Simulation summary

Calculations on ordered Hf0.5Ti0.5O2 (Pmmn) with DFT-PBEsol yield a heat of formation of -3.3 eV per atom. In experiments on HfTiO4 (orthorhombic alpha-PbO2 type, disordered, Pbcn), the formation enthalpy is -2034 kJ/mol (powder, 298 K, oxide-melt solution calorimetry with tabulated oxide enthalpies).
With DFT-PBEsol, we obtain for Sr3HfSnO7 (I4mm) a heat of formation of -2.9 eV per atom.
With PET-OMat-S (machine-learned potential), we obtain for RbTlZn2P2 (P-3m1) a heat of formation of -0.3 eV per atom.
Calculations on Mg4Pd3Cu (R-3m) with LAK (remark: doubtful: it includes the strain energy of another functional's geometry) yield a heat of formation of -0.5 eV per atom.
With DFT-HSE06, we obtain for Zr3TaIn2C2 (P3m1) a heat of formation of -0.8 eV per atom.
Calculations on Nb2Rh2AlSb (I-42d) with PET-OMAD-S (machine-learned potential) yield a heat of formation of -0.5 eV per atom.
Calculations on Ca3SiN3 (R-3) with MACE-MPA-0+D3(BJ) (machine-learned potential) yield a heat of formation of -1.3 eV per atom.
Calculations on Fe4Co6NiPd5 (P-1) with DFT-HSE06 (remark: doubtful: it includes the strain energy of another functional's geometry) yield a heat of formation of -0.1 eV per atom.